Simulation summary

| Compound | Space group | System | experiment | Functional | Remark | Result |
|---|---|---|---|---|---|---|
| Al2CaS4 (2 1 1) | Pnma | - | - | r²SCAN | - | surface formation energy 0.60 J/m^2 |
| Fe2PtSi (1 1 1) | F-43m | - | - | r²SCAN | - | surface formation energy 1.78 J/m^2 |
| As4CdGe2Mg | I-4 | - | - | HSE | - | calculated electronic band gap 1.11 eV |
| Co2SiTa3 | Fd-3m | - | - | r²SCAN | - | √⟨v_F²⟩ 1.52 10⁵ m/s; plasma energy along the a direction 1.77 eV; plasma energy along the b direction 1.77 eV; Drude plasma frequency for E ∥ c 1.77 eV |
| L12 Al3Gd (2 1 1) | - | - | - | r²SCAN | - | E_vac − EF 3.68 eV |
| C27Ca26Se9Th (11-20) | P3m1 | - | - | r²SCAN | - | E_vac − EF 2.75 eV |
| orthorhombic LaGaO3 | Pnma | - | band gap = 4.4 eV | HSE | - | calculated electronic band gap 5.38 eV |
| As7O20Sb | P1 | - | - | r2SCAN+rVV10 | - | net spin moment 0.00 μB per atom |
| BCoFe2 | Pnma | - | - | r²SCAN | - | net spin moment 1.57 μB per atom |
| Pt8AlGe7 | Pm | (011) surface, slab: large | - | RPBE | - | RPBE adsorption energy of O 0.41 eV; E_ads of CO (RPBE) -0.56 eV; E_ads(O) − E_ads(CO) (RPBE) 0.97 eV |
| LaOBr | P4/nmm | - | - | a calculation of Ce³⁺'s light (r2SCAN+U ΔSCF and a learned potential's force constants) | - | width per band of the emission doublet of trivalent cerium at 300 K 284 meV |
| Al5GaSe12Zn4 (1 0 0) | P1 | - | - | r2SCAN+rVV10 | - | surface formation energy 0.58 J/m^2 |
| Ir5Si4 | R-3m | - | - | r²SCAN | - | formation energy per atom -0.49 eV per atom |
| Mg3S8 | R-3 | - | - | r2SCAN+rVV10 | - | formation energy per atom -0.76 eV per atom |
| Hf2Li2MgN4 | P63/mmc | - | - | r²SCAN | - | formation energy per atom -1.46 eV per atom |
| Cl2F3HOSn2 | P1 | - | - | r2SCAN+rVV10 | - | formation energy per atom -1.89 eV per atom |
| MgMo3O12Pb | P21/c | - | - | r²SCAN | - | bulk modulus 22 GPa |
| NaSr4GaAs2Te3 | P2/m | - | - | r2SCAN+rVV10 | - | formation energy per atom -1.47 eV per atom |
| C15NSi16 | Cm | - | - | r2SCANh | - | density ρ 3.24 g/cm^3; energy relative to competing phases 67 meV atom⁻¹ |
| RbNaGe2O5 | P21/c | - | - | HSE | - | formation energy per atom -1.80 eV per atom |
| Mg2ZnF6 | P42/mnm | - | - | HSE | - | calculated electronic band gap 8.03 eV |
| HfLu2S6Sn | Pm | - | - | r2SCAN+rVV10 | - | calculated electronic band gap 0.54 eV |
| AsPtRh (3 3 1) | Fm-3m | - | - | r2SCAN+rVV10 | - | surface formation energy 1.31 J/m^2 |
| CaGa3NdO7 | P21 | - | - | HSE06 with spin-orbit coupling where it matters, over all directions | without spin-orbit coupling | effective mass of electrons 0.41 m_0 |